formula	space group	system	expt.	method	remark	result
SiTe2 (silicon ditelluride)	#122	under 6 GPa pressure	-	AM05	doubtful: the gap is so narrow that the bands may be crossed or inverted	calculated energy gap 0.02 eV
CaMnRuGe2	#119	120° magnetic spiral	-	GGA-PBEsol	-	net magnetization 0.00 μB/atom
C24H15F6O8PSe8	#2	-	-	rVV10	-	E_f -0.43 eV per atom
Ti5VC6	C2/m	on the lattice of Hf5VC6	-	DFT-LDA	-	DOS near EF (about ±0.4 eV) 0.332 states/eV per atom
Ca2Ag7AuP4	Pm	+2.4% biaxial strain in the (001) plane	-	GGA-PBEsol	-	DOS near EF (about ±0.4 eV) 0.182 states/eV per atom; E(ε) − E(0) 8.789 meV per atom; mean biaxial stress (tension positive) 3.204 GPa
Si3Ge5	#160	(0001) plane strained biaxially by +3%, remaining dimensions unchanged	-	HSE06 hybrid DFT	-	calculated energy gap 0.69 eV
PbSb2O6	P-31m	at 7.5 GPa	PbSb2O6 (P-31m) at ambient pressure: volume = 14.49 Å³/atom (diffraction)	GGA-PBEsol	-	atomic volume 13.6 A^3/atom
NbW7	#123	-	-	PBEsol+DMFT	-	largest long-lived d-shell local moment in the paramagnetic state 0.083 μ_B; maximum equal-time d-shell moment 1.692 μ_B; mass enhancement m*/m 1.010
Mn2Ni3AlS8	R-3m	-	-	PET-OMat-S (machine-learned potential)	-	elastic stiffness constant C44 30.51 GPa; Poisson's ratio (Voigt–Reuss–Hill average) 0.228; aggregate compressional wave velocity VP 5.048 km/s; S-wave velocity of the polycrystalline material 2.998 km/s; elastic Debye temperature θD 388.1 K
K2Pd	#191	-	-	GGA-PBEsol	-	elastic stiffness constant C13 7.88 GPa; elastic stiffness constant C33 27.98 GPa; elastic stiffness constant C44 3.17 GPa; Poisson's ratio (Voigt–Reuss–Hill average) 0.400
AuAgSn4	#119	-	-	WC	-	calculated energy gap 0.00 eV
4H-germanium carbide	-	-3% strain applied along the [0001] axis	-	r2SCAN+D3(BJ)-ATM	without LO-TO splitting	highest optical phonon frequency at Γ 835 cm⁻¹
ZnNi2Br6	#162	in the CdNi2Br6 lattice	-	DD-r2SCANH	-	highest spin magnetic moment among all atomic sites 1.642 μ_B
FeSiO3	Pmma	-	-	rev-vdW-DF2	doubtful: it relaxed to a cell whose proportions differ from the given one's by over 8%	DOS near EF (about ±0.2 eV) 0.492 states/eV per atom; spin polarization near the Fermi level -94.58 %; highest spin magnetic moment among all atomic sites 3.564 μ_B
ZnLuAlSe4	#82	under 1 GPa pressure	-	r2SCAN meta-GGA	-	onset energy of strong light absorption (abs. coeff. 10/μm) 3.260 eV; power reflection coefficient at 589 nm 24.47 %; index of refraction n for 589 nm light 2.958; imaginary refractive index (589 nm) 0.000; index of refraction n for 193 nm light 1.989; imaginary refractive index (193 nm) 2.178
Hf2CoCu3Al2	#156	+1.6% [11-20] uniaxial strain, lateral dimensions fixed	-	r2SCAN meta-GGA	-	DOS near EF (about ±0.2 eV) 0.488 states/eV per atom; E(ε) − E(0) 3.131 meV per atom; σ_uniaxial (tensile > 0) 4.123 GPa
rutile TaO2	P42/mnm	-	-	v2-sregTM	-	DOS near EF (about ±0.2 eV) 0.395 states/eV per atom
Li2BaCrO4	I-42m	on the lattice of Li2SrCrO4	-	AM05+U	-	highest spin magnetic moment among all atomic sites 1.972 μ_B
RbNa2Tl3I6	C2/m	-	-	PET-OMAD-S (machine-learned potential)	without LO-TO splitting	highest optical phonon frequency at Γ 114 cm⁻¹
Ti2Ru4Ni2Al3Si	#107	ε_biax = -3% in the (001) plane	-	r2SCAN meta-GGA	-	out-of-plane strain ε⊥ for the (001) orientation 2.071 %
AuAgPdSn	#40	-	-	GGA-PBEsol	-	DOS near EF (about ±0.2 eV) 0.384 states/eV per atom
Cs2Rb2KCuSb2	#166	ε_biax = -1% in the (10-10) plane	-	HSE06 hybrid DFT	-	a 6.342 Å; c-axis lattice parameter 28.69 Å; ρ 3.938 g/cm³; average nearest-neighbor distance 3.270 Å; minimum distance from K to its nearest neighbors 3.898 Å; longest K–neighbour distance in the first coordination sphere 4.364 Å
Ta2Ge3	#12	-	-	r2SCAN meta-GGA	-	atomic volume 16.5 A^3/atom
CClN	Pmmn	at 4.5 GPa	-	r2SCAN meta-GGA	doubtful	hole effective mass mh* harmonically averaged over directions 2.105 m_0
K2NiF4-type Ba2ZrO4	-	+2% strain applied along the [001] axis	-	WC	-	calculated energy gap 3.15 eV
TiCu4	#87	ε_biax = +4.5% in the (001) plane	-	BLYP	-	DOS near EF (about ±0.2 eV) 0.472 states/eV per atom
SnAsO4	#119	-	-	optB88-vdW	-	E_f -1.23 eV per atom
Hf2FeSi	#119	-	-	TM	doubtful: it includes the strain energy of another functional's geometry	relative total energy (Cmcm phase taken as zero) 47.92 meV per atom
NbW3Se8	Pmm2	-	-	HSE06+D3(BJ)	doubtful: it includes the strain energy of another functional's geometry	E_f -0.69 eV per atom
CaFeCl5	C2/c	-	-	HSE06 hybrid DFT	not the ground state	highest spin magnetic moment among all atomic sites 4.175 μ_B
SnPt4S10	C2/m	-	-	rev-vdW-DF2	-	E_f -0.49 eV per atom
Hg3ZnS2Se2	#35	-1% strain applied along the [100] axis	-	HSE06 hybrid DFT	-	calculated energy gap 0.63 eV